AlO (I4/mmm) by HSE (remark: doubtful: it includes the strain energy of another functional's geometry) -> formation energy from the elements -2.47 eV atom⁻¹
BiSeI (C2/m) by rVV10 -> formation energy from the elements -0.58 eV atom⁻¹ [lab value: BiSeI (Pnma): formation enthalpy = -103 kJ/mol (at 298 K, by electromotive force measurements)]
Ag₃Ga₃S₃Te₂Se (P31m) by rev-vdW-DF2 (remark: doubtful: it includes the strain energy of another functional's geometry) -> formation energy from the elements -0.14 eV atom⁻¹
EuIrGe2 (R-3m) by GGA-PBEsol -> formation energy from the elements -0.69 eV atom⁻¹
Ni₄CuAl₃ (P4/mmm) by GGA-PBEsol -> formation energy from the elements -0.52 eV atom⁻¹
ZnMoO4 (P21/c) by r2SCAN+D3(BJ)-ATM -> formation energy from the elements -1.91 eV atom⁻¹ [lab value: ZnMoO4 (P-1): formation enthalpy = -1139.7 kJ/mol]
SrAu₂Te₂ (I4/mmm) by GGA-PBEsol -> formation energy from the elements -0.53 eV atom⁻¹
Cs₂TeBr₃Cl₃ (Cm) by HSE -> formation energy from the elements -1.29 eV atom⁻¹